Calculations on Rh₂CrSi (space group Cmcm, No. 63) with HSE06 yield a calculated band gap of 0.0 eV.
Calculations on In4SiS4 (space group Cc) with HSE06 yield a calculated band gap of 1.2 eV.
Calculations on Na2Tl3PuO6 (space group C2/m) with r2SCAN yield a calculated band gap of 1.3 eV.
Calculations on Mo₃Se₄S₂ (space group P3m1, No. 156) with HSE06 yield a calculated band gap of 0.9 eV.
With HSE06, we obtain for MnRhO₄ (space group P2₁/c, No. 14) a calculated band gap of 0.7 eV.
Calculations on C₉H₈N₃O₅SV (space group P2₁/m, No. 11) with HSE06 yield a calculated band gap of 1.4 eV.
With HSE06, we obtain for LiBaMnO₃ (space group Cmcm, No. 63) a calculated band gap of 3.1 eV.
Calculations on Ba₂InSn₇ (space group P4̄m2, No. 115) with r2SCAN yield a calculated band gap of 0.0 eV.
Calculations on Mn4RhS8 (space group C2/m) with HSE06 yield a calculated band gap of 0.2 eV.
With GW (G0W0@r2SCAN), we obtain for W3MoSe4S4 (space group P-6m2) a calculated band gap of 1.2 eV.
Calculations on RbCuMgS2 (space group Cmme) with HSE06 yield a calculated band gap of 3.4 eV.
With HSE06, we obtain for CsRb2AsF6 (space group P21/c) a calculated band gap of 5.8 eV.
With HSE06, we obtain for Mg₃Sc₄S₈ (space group C2/m, No. 12) a calculated band gap of 0.0 eV.
With r2SCAN+rVV10, we obtain for C₁₇H₁₃Cl₂NO₄ (space group P1̄, No. 2) a calculated band gap of 2.6 eV.
With r2SCAN+U, we obtain for CaMgMnO₄F (space group C2/c, No. 15) a calculated band gap of 2.1 eV.
With r2SCAN+rVV10, we obtain for Cs₃PaCl₈ (space group I4̄2m, No. 121) a calculated band gap of 2.0 eV.
Calculations on YSc₂IrO₈ (space group Cmmm, No. 65) with HSE06 yield a calculated band gap of 0.8 eV.
With r2SCAN, we obtain for TlMnRuO₆ (space group P312, No. 149) a calculated band gap of 0.8 eV.
Calculations on Ba₂CaCuMn₂F₁₄ (space group C2/c, No. 15) with r2SCAN+U yield a calculated band gap of 1.7 eV.
With HSE06, we obtain for dicesium trisulfide (space group Cmc2₁, No. 36) a calculated band gap of 2.4 eV.
Calculations on C₁₃H₁₅NO (space group P1̄, No. 2) with r2SCAN+rVV10 yield a calculated band gap of 3.7 eV.
Calculations on Fr₂MnCl₆ (space group Fm3̄m, No. 225) with HSE06 yield a calculated band gap of 2.2 eV.
With HSE06, we obtain for Sr₃Y₃ScSe₈ (space group R3̄m, No. 166) a calculated band gap of 0.0 eV.
With r2SCAN, we obtain for Sr2LaCu9 (space group R-3m) a calculated band gap of 0.0 eV.
Calculations on ordered CuTe₀.₂₅Se₀.₂₅S₀.₅ (space group I4̄, No. 82) with r2SCAN yield a calculated band gap of 0.0 eV.
Calculations on SrAg2PdF6 (space group P21/c) with HSE06 yield a calculated band gap of 3.1 eV.
With HSE06, we obtain for Ba2CaB2S6 (space group C2/m) a calculated band gap of 3.1 eV.
With HSE06, we obtain for ordered Li₂Te₀.₅S₀.₅ (space group P4/mmm, No. 123) a calculated band gap of 3.1 eV.
Measurements on MnTe (P63/mmc) find a band gap of 1.27 eV. With GW (G0W0@r2SCAN), we obtain for alpha-manganese telluride (space group P6₃/mmc, No. 194) a calculated band gap of 1.2 eV.
Calculations on CsInSnBr₆ (space group P312, No. 149) with HSE06 yield a calculated band gap of 2.9 eV.
Calculations on CsTiBr₃ (space group C2/m, No. 12) with HSE06 yield a calculated band gap of 2.4 eV.
With HSE06, we obtain for Ba₆PtO₅ (space group C2/m, No. 12) a calculated band gap of 3.0 eV.